compound & space group & case & functional & work function Φ [eV] & observed \\
\hline
C54 titanium disilicide(311) & Fddd, orthorhombic & - & r2SCAN & 4.1 & TiSi2 (Fddd): work function 4.53 eV (photoemission in ultrahigh vacuum) \\
Sr2MgCu2(013) & Immm, orthorhombic & - & r²SCAN+rVV10 & 3.0 & - \\
LiSc2O(10-14) & R-3m, rhombohedral & - & r2SCAN & 3.1 & - \\
TbPt2Cu3(21-31) & P6/mmm, hexagonal & - & r2SCAN & 4.3 & - \\
Tb2Ir2Sn(11-3) & C2/c, monoclinic & - & r2SCAN & 3.8 & - \\
Ag6TlTe2(001) & P4/mmm, tetragonal & - & r2SCAN & 3.9 & - \\
ScAsS(110) & P4/nmm, tetragonal & - & r²SCAN+rVV10 & 4.5 & - \\
Zr8C3O2(310) & C2/m, monoclinic & - & r2SCAN & 3.1 & - \\
Ti2MoGe2(221) & P4/mbm, tetragonal & - & r2SCAN & 4.3 & - \\
Sc5Sn4 & Pnma & (100) surface & r2SCAN & 3.7 & - \\
YZr4N4(100) & I4/m, tetragonal & - & r2SCAN & 2.7 & - \\
CaPt2Ge2(101) & P4/nmm, tetragonal & - & r2SCAN & 3.3 & - \\
α-Sr2VO4(001) & - & - & r2SCAN & 2.0 & - \\
Cu3Au-type Pt3Pb(111) & - & - & r2SCAN & 4.8 & - \\
CaZnGe & P63/mmc & (10-14) surface & r2SCAN & 3.8 & - \\
La3PtSn(301) & Pnma, orthorhombic & - & r²SCAN+rVV10 & 2.8 & - \\
Tb4Rh7As6(211) & Im-3m, cubic & - & r2SCAN & 3.7 & - \\
CuAu3 & Pm-3m & (111) surface & r2SCAN & 5.1 & - \\
Pd7Ag2 & P-31m & (2-1-11) surface & r²SCAN+rVV10 & 5.1 & - \\
NiAs-type nickel bismuthide(11-23) & - & without spin polarization & r2SCAN & 4.3 & - \\
β-tin(100) & I41/amd, tetragonal & - & r2SCAN & 4.2 & work function 4.4 eV ((100) face) \\
Ba12MgAu7(11-20) & R-3, rhombohedral & - & r2SCAN & 2.2 & - \\
LaPt2B(10-11) & P6222, hexagonal & - & r2SCAN & 2.6 & - \\
HfNb4Sb4(210) & I4/m, tetragonal & - & r2SCAN & 4.6 & - \\